Simulation summary

Compound; Symmetry; Method; Result; experimental value
Ca4PS2Br; P2/m; r2SCAN; "hole effective mass along the b axis 0.27 mₑ; hole mass m_h at 7 degrees from [101] 2.1 mₑ; hole mass m_h at 7 degrees from [10−1] 3.7 mₑ"; -
tetragonal SnCe2O2; I4/mmm; r2SCAN; "average volume of cerium atoms by Bader partitioning 19.7 Å^3; average volume of tin atoms by Bader partitioning 42.6 Å^3; average volume of oxygen atoms by Bader partitioning 12.7 Å^3"; -
monoclinic Be2MgF6; C2/c; r2SCAN; "effective mass of electrons at an angle of 4° to the normal of the ab plane 0.61 mₑ; electron effective mass along a direction 4° from [100] 0.62 mₑ; electron effective mass along b 0.64 mₑ"; -
hexagonal InPd2Ca; P6_3/mmc; r2SCAN; "G 31.4 GPa; Young's modulus 81.8 GPa; Poisson ratio 0.30; mass per unit volume 7.38 g cm⁻³; bulk modulus B 65.1 GPa; elastic anisotropy (universal index) 0.30"; -
Rh3P2; P-4m2; r2SCAN; "number of electrons in occupied 4d states per Rh atom 8.3; rhodium 4d band centre (filled states only, Fermi level at zero) -2.78 eV; number of electrons in occupied 3p states per P atom 3.4; phosphorus 3p band centre (filled states only, Fermi level at zero) -4.97 eV"; -
monoclinic CaBaSiO4; P2_1/m; r2SCAN; "EFG V_zz (Ba) -13.8 ×10²¹ V/m²; Ba-site field-gradient asymmetry parameter 0.09; modulus of the barium nuclear quadrupole coupling e²Qq/h 78.8 MHz; highest nuclear quadrupole resonance frequency of barium 39.5 MHz; EFG V_zz (Ca) -1.94 ×10²¹ V/m²; Ca-site field-gradient asymmetry parameter 0.92"; -
hexagonal Al2Rh3Y; P6/mmm; r2SCAN; formation energy -0.9 eV atom⁻¹; -
orthorhombic MoPaY2O8; Cmmm; r2SCAN; absolute value of the spin moment μ_S at the Mo site (SOC included) 0.48 Bohr magnetons; -
tetragonal Zn5AuNi2Mg2; P4/mbm; r2SCAN; Fermi-level density of states 0.35 per eV per atom; -
monoclinic YbBO3H; P2_1/c; r2SCAN; "CIE 1976 lightness 39; colour parameter a* -2; b* 8; chroma (C*_ab) 8"; -
orthorhombic RhRuNiTi; Pmmm; r2SCAN; "11 component of the elastic stiffness tensor in Voigt notation 298 GPa; 12 component of the elastic stiffness tensor in Voigt notation 224 GPa; 13 component of the elastic stiffness tensor in Voigt notation 206 GPa; 22 component of the elastic stiffness tensor in Voigt notation 350 GPa; 23 component of the elastic stiffness tensor in Voigt notation 161 GPa; 33 component of the elastic stiffness tensor in Voigt notation 367 GPa"; -
rhombohedral OsKF6; R-3; r2SCAN; "number of electrons in occupied 3p states per K atom 6.0; occupied K 3p band centre relative to the VBM -11.00 eV; number of electrons in occupied 5d states per Os atom 5.0; occupied Os 5d band centre relative to the VBM -4.27 eV; number of electrons in occupied 2p states per F atom 5.5; occupied F 2p band centre relative to the VBM -3.86 eV"; -
monoclinic ZnAu2Ag2; C2/c; r2SCAN; Fermi-level density of states 0.27 per eV per atom; -
triclinic CaH4P2O8; P-1; r2SCAN shifted to the HSE06 gap; "static refractive index n(0) 1.55; high-frequency relative permittivity 2.40; index of refraction at 589 nm 1.56; Δn (long-wavelength limit) 0.035; birefringence (λ = 589 nm) 0.035; ν_d 81"; refractive index 1.602 (triclinic, single crystal, at 610 nm, greatest principal value)
K2CdPb; Cmcm; r2SCAN; cell volume per atom 39 Å³/atom; K2CdPb (Ama2): volume 38.04 Å³/atom (diffraction)
tetragonal GaAuMg2Ba; I4mm; r2SCAN; "bandwidth of hyperbolic dispersion 0.00 eV; average interband dielectric loss factor ε″ over the 800–2500 nm band 33"; -
monoclinic N2SeS2O2; C2/c; r2SCAN + SOC; r2SCAN+SOC band gap 1.66 eV; -
monoclinic PuTl3F7; Cm; r2SCAN; "nearest-neighbour Pu–F distance 2.17 angstrom; nearest-neighbour Tl–F distance 2.53 angstrom"; -
monoclinic V3NiO8; C2; r2SCAN+U; "avg. Bader charge (Ni) 1.44 e; avg. Bader charge (V) 2.27 e; avg. Bader charge (O) -1.03 e"; -
cubic Zn4Pt13La6; Im-3m; r2SCAN; "interband part of Im ε(ω) at a photon energy of 0.5 eV 62; interband part of Im ε(ω) at a photon energy of 0.75 eV 45; interband part of Im ε(ω) at a photon energy of 1 eV 43; interband part of Im ε(ω) at a photon energy of 1.25 eV 29; interband part of Im ε(ω) at a photon energy of 1.5 eV 25; interband part of Im ε(ω) at a photon energy of 2 eV 17"; -
monoclinic Mg2Sb; C2/m; r2SCAN; "avg. Bader charge (Mg) 1.40 e; avg. Bader charge (Sb) -2.81 e"; -
rhombohedral Zr2PS2; R-3m; r2SCAN+rVV10; "number of electrons in occupied 4d states per Zr atom 2.8; number of electrons in occupied 3p states per P atom 3.9; phosphorus 3p band centre (filled states only, Fermi level at zero) -4.11 eV; number of electrons in occupied 3p states per S atom 4.5; sulfur 3p band centre (filled states only, Fermi level at zero) -3.43 eV"; -
trigonal Al4V8C3N; P-3m1; r2SCAN; "avg. Bader charge (V) 1.01 e; avg. Bader charge (Al) -0.28 e; avg. Bader charge (C) -1.76 e; avg. Bader charge (N) -1.71 e"; -
Ti2InB2; Cmmm; r2SCAN; cell volume per atom 13 Å³/atom; -
L21 InHfRh2; -; r2SCAN; Fermi-level density of states 0.67 per eV per atom; -
V4O5F7; P1; r2SCAN+U; "hole effective mass at 4° from the c axis 6.7 mₑ; hole mass m_h at 5 degrees from [1−10] 34 mₑ"; -
Ce2Pd2In; P4/mbm; r2SCAN; "shortest Pd–Pd distance 2.86 angstrom; nearest-neighbour Ce–Pd distance 2.90 angstrom; nearest-neighbour Pd–In distance 3.06 angstrom"; -
SrTi4O8; P-1; r2SCAN+U; "G 46.8 GPa; Young's modulus 119 GPa; Poisson ratio 0.27; mass per unit volume 3.63 g cm⁻³; bulk modulus B 77.4 GPa; elastic anisotropy (universal index) 3.4"; -
orthorhombic BiCd2O6As; Cmc2_1; r2SCAN; "G 26.5 GPa; Young's modulus 70.5 GPa; Poisson ratio 0.33; mass per unit volume 7.09 g cm⁻³; bulk modulus B 58.9 GPa; elastic anisotropy (universal index) 2.3"; -
tetragonal RhNiMnGe; I-4m2; r2SCAN; "unscreened Drude plasma energy 5.34 eV; lowest principal unscreened plasma frequency 4.20 eV; first (lowest) plasmon energy 17.76 eV; absorptance averaged over the solar spectrum in the opaque limit 44 %; luminous transmittance of a 10 nm thick film 25 %; bandwidth of hyperbolic dispersion 0.00 eV"; -
orthorhombic Zn2Mg5La; Immm; r2SCAN; "G 26.3 GPa; Young's modulus 66.6 GPa; Poisson ratio 0.27; mass per unit volume 3.56 g cm⁻³; bulk modulus B 46.9 GPa; elastic anisotropy (universal index) 3.2"; -
orthorhombic Ir2Hf3Y; Pmc2_1; r2SCAN; "average volume of yttrium atoms by Bader partitioning 15.4 Å^3; average volume of hafnium atoms by Bader partitioning 15.5 Å^3; average volume of iridium atoms by Bader partitioning 31.7 Å^3"; -